{"compound": "vacancy-ordered double perovskite rubidium hexachlorostannate(IV)", "method": "r2SCAN", "formation energy from the elements [eV/atom]": -1.76, "expt.": "formation enthalpy = -1529 kJ/mol, or -1.761 eV/atom (powder, 298 K, solution calorimetry)"}